DFT results

Q: What does r2SCAN+U give for Ni4Nb2O9 (Pbcn)?
A: The volume is 11 Å³ per atom.
In the lab, it shows a volume of 10.57 Å³/atom (diffraction).

Q: What does DFT (PBE) give for Ce2Ti2Ge2N (I4/mmm, #139)?
A: The density is 6.62 g/cm³, the energy above competing phases is -40 meV/atom, the cohesive energy is 5.61 eV/atom and the states at Fermi level is 1.67 per eV per atom.

Task: estimate the DFT (r2SCAN) result for Ca2NbO4 (Cmmm, #65).
Answer: volume 15 Å³ per atom

Q: What does DFT (r2SCAN) give for Tl3ScF6 (C2/m, #12) (without spin polarization)?
A: The volume is 19 Å³ per atom.

Task: estimate the DFT (r2SCAN) result for Tl3MoCl5 (C2).
Answer: largest atomic moment 0.85 μB, magnetisation 0.00 T and lead of parallel spins over the best other order -50 meV per magnetic atom

Task: estimate the DFT (r2SCAN) result for CaSiB3 (Cmmm, #65).
Answer: magnetic moment 0.0 μB per atom

Task: estimate the DFT (r2SCAN) result for TlCuZnS2 (I-4m2, #119).
Answer: magnetic moment 0.0 μB per atom

Q: What does DFT (r2SCAN) give for GdAu2 (Fddd, #70)?
A: The formation energy is -0.7 eV per atom.

Task: estimate the DFT (PBE) result for Ni3S8 (R-3, #148).
Answer: formation energy -0.2 eV per atom

Q: What does hybrid DFT (HSE06) give for SrSiN2 (I-42d, #122)?
A: The computed band gap is 4.7 eV.
Experiment gives SrSiN2 (P21/c) a band gap of 4.2 eV (powder, diffuse reflectance).

Task: estimate the DFT (PBE) result for Fe2NiGa (P42/mmc, #131).
Answer: density 8.27 g/cm³, energy above competing phases 69 meV/atom, cohesive energy 4.44 eV/atom and states at Fermi level 0.69 per eV per atom

Task: estimate the DFT (PBE) result for Li15Ga4 (P-1, #2).
Answer: magnetic moment 0.0 μB per atom

Q: What does DFT (LDA) give for PbMo6S8 (R-3, #148) (compare: mixture)?
A: The volume in LDA is 17.75 Å³ per atom, the formation energy in LDA is -0.797 eV per atom and the largest moment on an atom in LDA is 0.00 μB.
When it is measured, the volume is 18.63 Å³/atom (diffraction).

Q: What does r2SCAN+rVV10 give for Rb2AgInBr6 (R-3, #148)?
A: The computed band gap is 1.6 eV.

Q: What does LAK give for KMgP (P4/nmm, #129)?
A: The magnetic moment is 0.0 μB per atom.

Task: estimate the HSE06+D3 result for chalcopyrite AgInSe2.
Answer: formation energy -0.5 eV per atom
In the lab, it shows a formation enthalpy of -241.8 kJ/mol.

Q: What does PBE against the same mixture give for ZrNH (F-43m) (compare: mixture)?
A: The energy in PBE above the mixture of its competing phases is 55 meV per atom.

Q: What does r2SCAN+rVV10 give for LiCu3HfS4 (R3m)?
A: The density is 5.63 g/cm³, the energy above competing phases is 77 meV/atom, the cohesive energy is 4.59 eV/atom and the states at Fermi level is 0.23 per eV per atom.

Task: estimate the DFT (PBE) result for Au2MoO4 (I41/amd).
Answer: formation energy -1.0 eV per atom

Q: What does r2SCAN+U give for LiCoO2 (Pna21)?
A: The largest atomic moment is 2.76 μB, the magnetisation is 0.00 T and the lead of parallel spins over the best other order is -146.6 meV per magnetic atom.

Task: estimate the DFT (r2SCAN) result for V11Co2Rh3 (P-4m2, #115).
Answer: density 7.92 g/cm³, energy above competing phases 43 meV/atom, cohesive energy 5.09 eV/atom and states at Fermi level 0.88 per eV per atom

Q: What does DFT (r2SCAN) give for K2NiP2 (Cmcm, #63)?
A: The computed band gap is 0.7 eV.

Task: estimate the r2SCAN+rVV10 result for Zr2Te3I (P21/m, #11).
Answer: density 6.07 g/cm³, energy above competing phases 20 meV/atom, cohesive energy 4.54 eV/atom and states at Fermi level 0.47 per eV per atom

Q: What does DFT (r2SCAN) give for ThPb (P6322)?
A: The formation energy is -0.3 eV per atom.

Task: estimate the r2SCAN+U result for K2MoF6 (P-3m1, #164).
Answer: volume 15 Å³ per atom

Q: What does HSE06+D3 give for Na3AuO2 (Ibam, #72)?
A: The formation energy is -1.1 eV per atom.

Task: estimate the DFT (PBE) result for Ti6CoGa2 (P-62m).
Answer: magnetic moment 0.0 μB per atom

Q: What does r2SCAN+rVV10 give for CsTlCdCl4 (P21/m, #11)?
A: The magnetic moment is 0.0 μB per atom.

Task: estimate the DFT (r2SCAN) result for CsHSO4 (P1, #1).
Answer: volume 17 Å³ per atom
Measurements on CsHSO4 (P21/c) find a volume of 16.34 Å³/atom (diffraction).

Q: What does DFT (r2SCAN) give for Na3Fe4O8 (P-4)?
A: The computed least direct gap is 0.82 eV.

Task: estimate the DFT (PBE) result for NaSnAs (P63mc, #186).
Answer: computed band gap 0.3 eV
Experimentally, it has a band gap of 0.65 eV (powder, diffuse reflectance).

Task: estimate the r2SCAN+U result for K4Co3F12 (C2/m, #12) (remark: the magnetic order is undecided).
Answer: largest atomic moment 3.07 μB, magnetisation 0.22 T and lead of parallel spins over the best other order -59 meV per magnetic atom